Within PBEsol, Ge2SiN4 in R3m is found to have a volume of 9.4 Å³ per atom.

Within HISS, Hg2STe4Zn3 in No. 160 is found to have a volume of 29.0 Å³ per atom.

AlP in No. 136 (under uniaxial strain of -3% in the [001] direction) was studied in GFN1-xTB (tight binding), where its volume equals 22.2 Å³ per atom.

Within LDA, NaLiTa2S4 in P-3m1 is found to have a volume of 15.9 Å³ per atom.

Within r2SCAN, Mo2NTi in No. 129 is found to have a volume of 12.8 Å³ per atom.

Within PBEsol, Al2In3P4Sb in No. 160 is found to have a volume of 24.9 Å³ per atom.

Within BEEF-vdW, Br7IMg2Nb2 in No. 8 is found to have a volume of 29.4 Å³ per atom.

BaCu2GeS3Se in No. 1 ((100) in-plane biaxial strain of -1%) was studied in PBEsol, where its volume equals 21.9 Å³ per atom.

Ti3AlN in Pm-3m was studied in HSE06, where its volume equals 13.7 Å³ per atom.

Within MACE-MPA-0 (machine-learned potential), In3Tl3AlAs7 in R3m is found to have a volume of 29.4 Å³ per atom.

GeO4Zn2 in No. 36 was studied in PBEsol, where its volume equals 9.6 Å³ per atom. Experiment gives GeO4Zn2 (R-3) a volume of 13.41 Å³/atom (diffraction).

Ru2VZn in No. 123 (under an applied pressure of 4 GPa) was studied in PBEsol, where its volume equals 12.9 Å³ per atom.